Computed values

Calculations on Ge2NiO32Ti13 (space group Immm) with r2SCAN+U yield a formation energy per atom of -2.93 eV/atom.
Calculations on lanthanum trifluoride (space group Pnma) with DFT-r2SCAN yield a formation energy per atom of -4.50 eV/atom. Experiment gives LaF3 (P-3c1) a formation enthalpy of -1761 kJ/mol (298 K).
Calculations on Hf6Nb43Ge23 (space group Pm) with DFT-r2SCAN yield a formation energy per atom of -0.51 eV/atom.
Calculations on In3Zr6N4 (space group P-6m2) with DFT-r2SCAN yield a formation energy per atom of -1.32 eV/atom.
With r2SCAN+rVV10, we obtain for Al2Cu2HTe4 (space group C2) (spin polarization neglected) a formation energy per atom of -0.23 eV/atom.
Calculations on NdPtSb (space group F-43m) with DFT-r2SCAN yield a formation energy per atom of -1.30 eV/atom.
With r2SCAN+rVV10, we obtain for Al4CuP7 (space group I41/a) a formation energy per atom of -0.42 eV/atom.
With DFT-r2SCAN, we obtain for Ni3ZnC (space group Pm-3m) a formation energy per atom of -0.05 eV/atom.
With DFT-r2SCAN, we obtain for C2GaHf3 (space group P-3m1) a formation energy per atom of -0.94 eV/atom.
With DFT-HSE06, we obtain for Al18Au17InS36 (space group Amm2) a formation energy per atom of -0.84 eV/atom.
Calculations on pyrochlore Nb2O7Tl2 with r2SCAN+rVV10 yield a formation energy per atom of -2.17 eV/atom.
With DFT-r2SCAN, we obtain for CsF10Y3 (space group Fm-3m) a formation energy per atom of -4.29 eV/atom.
With DFT-r2SCAN, we obtain for Ir2Os2SiTi3 (space group Pn-3m) a formation energy per atom of -0.70 eV/atom.
With DFT-r2SCAN, we obtain for CaCoO6Zr2 (space group R-3) a formation energy per atom of -3.06 eV/atom.
Calculations on Ba2HNb5O9 (space group P4/mmm) with DFT-r2SCAN yield a formation energy per atom of -2.67 eV/atom.
Calculations on C3Cr4N (space group Pmm2) with DFT-r2SCAN yield a formation energy per atom of -0.10 eV/atom.
Calculations on GeSnTb (space group Cmcm) with DFT-r2SCAN yield a formation energy per atom of -0.70 eV/atom.
Calculations on K2Ni7O14 (space group P-1) with r2SCAN+U yield a formation energy per atom of -1.00 eV/atom.
With DFT-r2SCAN, we obtain for wollastonite (calcium metasilicate) (space group P-1) a formation energy per atom of -3.28 eV/atom. In the lab, it shows a formation enthalpy of -1630 kJ/mol (wollastonite, 298 K, derived from reaction equilibria, phase equilibrium experiments).
Calculations on O6RuTeTl (space group P-31c) with DFT-r2SCAN yield a formation energy per atom of -1.03 eV/atom.
Calculations on SrCa3SiTe2 (space group C2) with r2SCAN+rVV10 yield a formation energy per atom of -1.29 eV/atom.
Calculations on As3InO6 (space group P21) with DFT-r2SCAN yield a formation energy per atom of -1.32 eV/atom.
With DFT-HSE06, we obtain for AgBeGeNaO4 (space group Pc) a formation energy per atom of -1.72 eV/atom.
Calculations on niobium(IV) carbide (space group P4/mmm) with DFT-r2SCAN yield a formation energy per atom of -0.35 eV/atom. In experiments on NbC (Fm-3m), the formation enthalpy is -141 kJ/mol.